formula, space group, case, functional, remark, highest zone-center phonon frequency [cm⁻¹], expt.
ordered MgGe0.5Si0.5N2, "I-4, no. 82", -, GAM, without LO-TO splitting, 779, -
GeMg2O4, "Imma, no. 74", -, r2SCAN+D3(BJ), without LO-TO splitting, 809, "GeMg2O4 (Fd-3m): highest zone-centre phonon 777 cm⁻¹ (powder, Raman)"
B2 MnNi, -, -, HSEsol, without LO-TO splitting, 266, -
LiSbSr, "P-6m2, no. 187", -, PET-OMat-S (machine-learned potential), without LO-TO splitting, 369, -
B2NiTi2, "Cmmm, no. 65", -, SevenNet-0 (machine-learned potential), without LO-TO splitting, 767, -
Cd2Hg2Mg2S5Te, "C2, no. 5", +3% uniaxial strain along [010], r2SCAN, without LO-TO splitting, 340, -
ordered AlSi0.25Ge0.75P, "Cm, no. 8", +2% biaxial strain in the (001) plane, r2SCAN, without LO-TO splitting, 426, -
In6N5As, P31m, -, SevenNet-0+D3(BJ) (machine-learned potential), without LO-TO splitting, 483, -
bixbyite In2O3, "Ia-3, no. 206", "+3% biaxial strain in the (111) plane, other dimensions held", r2SCAN, without LO-TO splitting, 580, "In2O3 (Ia-3): highest zone-centre phonon 636 cm⁻¹ (at 10 K, by Raman spectroscopy, on a single crystal)"
GePSc4Se2, "P2/m, no. 10", -, MACE-MPA-0 (machine-learned potential), without LO-TO splitting, 287, -
Fe3VZr2, "R-3m, no. 166", -, PBEsol, without LO-TO splitting, 328, -
Al2Bi3In2P, "P3m1, no. 156", -, SOGGA, without LO-TO splitting, 397, -
CdHgMg2Te6Zn2, "P2, no. 3", -2.4% biaxial strain in the (001) plane, PET-OMat-S (machine-learned potential), without LO-TO splitting, 275, -
Al2As3Ga, "C2221, no. 20", -, PET-OMat-S (machine-learned potential), without LO-TO splitting, 370, -
ordered Ta0.5Nb0.5As0.25P0.75, "Pmm2, no. 25", -, r2SCAN, without LO-TO splitting, 394, -
V5Mo, P-3m1, "+2.4% biaxial strain in the (0001) plane, other dimensions held", PET-OMAD-S (machine-learned potential), without LO-TO splitting, 272, -
ordered Cd0.2Zn0.8S0.8Se0.2, "R3m, no. 160", -, r2SCAN, without LO-TO splitting, 336, -
Mn3Nb2Sc, "P4/mmm, no. 123", at 8 GPa, r2SCAN, "doubtful: the cells may be in different spin or electronic states, so their differences needn't come from the stated change; without LO-TO splitting", 277, -
ZrTiS6, Pm, +5.4% shear strain between [010] and [001], HSE06+D3(BJ), without LO-TO splitting, 591, -
CoFe2, "P-3m1, no. 164", +1.5% biaxial strain in the (0001) plane, EAM (force field), without LO-TO splitting, 305, -
AlCuLa2, "Pmm2, no. 25", -, PET-OMat-S (machine-learned potential), without LO-TO splitting, 239, -
CN3VW3, "P-6m2, no. 187", -, PBEsol, without LO-TO splitting, 701, -
Cu3N, "Pm-3m, no. 221", -, SevenNet-l3i5 (machine-learned potential), without LO-TO splitting, 511, "Cu3N (cubic anti-ReO3, Pm-3m): highest zone-centre phonon 629.1 cm⁻¹ (film, FTIR reflectivity and transmissivity)"
AuCuRb2Se2, "C2/m, no. 12", -, r2SCAN, without LO-TO splitting, 309, -